## ordered TaW0.5Mo0.5N2 (space group P3m1), under 4 GPa pressure
DFT-PBEsol results
electronic density of states near the Fermi level (within about 0.2 eV): 0.295 states/eV per atom

## MoGa6 (space group Fm-3m)
DFT (LDA) results
electronic density of states near the Fermi level (within about 0.2 eV): 0.826 states/eV per atom

## Ti4Mn3Rh (space group P4/mmm), -3% axial strain in the [110] direction
DFT (r2SCAN) results
remark: doubtful: the average over energy may be far from the value at the Fermi level itself, and can even change the other way
electronic density of states near the Fermi level (within about 0.2 eV): 0.801 states/eV per atom

## MgLaIrGe2 (space group I-4m2)
hybrid DFT (HSE06) results
electronic density of states near the Fermi level (within about 0.2 eV): 0.306 states/eV per atom

## hcp Cd, under 4.5 GPa pressure
rSCAN results
electronic density of states near the Fermi level (within about 0.2 eV): 0.234 states/eV per atom

## YbRh3B2 (space group P6/mmm)
hybrid DFT (HSE06) results
electronic density of states near the Fermi level (within about 0.2 eV): 0.139 states/eV per atom

## ordered Cd0.5Zn0.5SnO2 (space group Cmmm)
DFT (LDA) results
electronic density of states near the Fermi level (within about 0.2 eV): 0.107 states/eV per atom

## Ta2TiMo5 (space group I4/mmm)
MS-PBEl results
electronic density of states near the Fermi level (within about 0.2 eV): 0.676 states/eV per atom

## Zr2Ir3CuSi4 (space group P-4m2), +3% (001) biaxial strain
DFT (LDA) results
electronic density of states near the Fermi level (within about 0.2 eV): 0.479 states/eV per atom

## Nb3B4 (space group Immm), -1% biaxial strain in the (100) plane
MS0 results
electronic density of states near the Fermi level (within about 0.2 eV): 0.279 states/eV per atom

## LaIr2Zn2 (space group I4/mmm)
PBEsol+SOC results
electronic density of states near the Fermi level (within about 0.2 eV): 0.556 states/eV per atom

## Mn3Sn (space group P63/mmc), shear strain of +1.2% between the [0001] and [1-100] directions
hybrid DFT (HSE06) results
electronic density of states near the Fermi level (within about 0.2 eV): 0.408 states/eV per atom
spin polarization near the Fermi level: -29.06 %
maximum atom-resolved spin moment: 3.582 μ_B
expt.: unstrained Mn3Sn (P63/mmc): ordered moment 3 μB (for Mn, by neutron diffraction)